When HgZn2Sn in F-43m is calculated with LDA, the density of states within about 0.2 eV of the Fermi level is 0.365 states/eV per atom and the mean Fermi velocity is 11.62 10⁵ m/s.
When RbLaCuO3 in Imm2 (at 4 GPa) is calculated with PBEsol, the volume is 15 Å³ per atom.
When TiWO5 in C2 is calculated with AM05, the theoretical band gap is 2.1 eV.
We ran PBE on TiGeSi in F222 (-1% biaxial strain in the (001) plane) and found that its volume is 15 Å³ per atom.
We ran PBEsol on Pb2ZrHfO6 in Fm-3m (remark: doubtful) and found that its hole mass (harmonic mean over directions) is 0.708 m_e.
We ran SCAN on beta-brass (CuZn) in Pm-3m (remark: doubtful: it includes the strain energy of another functional's geometry) and found that its energy of formation is -0.1 eV per atom. Measurements on it find a formation enthalpy of -24.1 kJ/mol (ordered).
When ZrHf2TiS8 in C222 is calculated with PBE, the volume is 23 Å³ per atom.
When NaCl-type rubidium bromide (at 4 GPa) is calculated with PBE+SOC, the hole mass (harmonic mean over directions) is 1.085 m_e.
When InGaPSb in R3m (at 3 GPa) is calculated with HSE06@PBE, the theoretical smallest direct gap is 0.827 eV.
When a 2D sheet of GeBi2Te4 (uniaxial Δa/a_0 = +2%, with a the shortest lattice vector) is calculated with SCAN (remark: doubtful), the electron affinity is 4.5 eV.
We ran MACE-MPA-0+D3(BJ) (machine-learned potential) on CdBeSeTe in P3m1 and found that its energy of formation is -0.3 eV per atom.
When WMoS2Se2 in Cm is calculated with GW (G₀W₀@PBE), the theoretical smallest direct gap is 1.842 eV. In experiments on WMoS2Se2 (alloy, P63/mmc), the optical gap is 1.74 eV (nanostructure, UV-Vis absorbance).